Ti₅C₂N₃ [C2/m, monoclinic], neutral C vacancy, 30-atom cell, from the pure elements by PBEsol -> ΔEf 0.85 eV
AuRbS [Cmcm, orthorhombic] by PBEsol -> formation energy from the elements -0.74 eV atom⁻¹
ordered Ge₀.₅Si₀.₅S₂ [I4̄, tetragonal] by r2SCAN -> formation energy from the elements -0.59 eV atom⁻¹
Be6TeSe5 [Cm] by LDA -> mh* (harmonic average over directions) 0.345 mₑ, largest normal-mode wavenumber at the simulation cell's Brillouin-zone center 567.3 1/cm, energy relative to the composition-weighted average of BeSe and BeTe in their F4̄3m forms 18.54 meV atom⁻¹
CoCl₂ [C2/m, monoclinic] by rVV10 -> calculated max. energy gap near EF 0.411 eV, calculated HOMO-LUMO energy gap ΔEHL 0.411 eV; vs measured: CoCl2 (R-3m): optical gap = 3.35 eV (single crystal, charge-transfer absorption edge)
MoTaSe₄ [P6̄m2, hexagonal], neutral Mo vacancy, 24-atom cell, from the pure elements by LDA (remark: doubtful: it includes the strain energy of another functional's geometry) -> ΔEf 5.36 eV
Hg2Zn3Te2SSe2 [Cm] by PBE0 (remark: doubtful: it includes the strain energy of another functional's geometry) -> energy relative to the composition-weighted average of Hg₂Zn₃S₃Se₂ and Hg₂Zn₃Te₃Se₂ in their R3m forms 18.04 meV atom⁻¹
AlBSb₂ [R3m, rhombohedral], substitutional Ge impurity at the B site, 1 in 7 by r2SCAN -> substitution energy E_sub -0.79 eV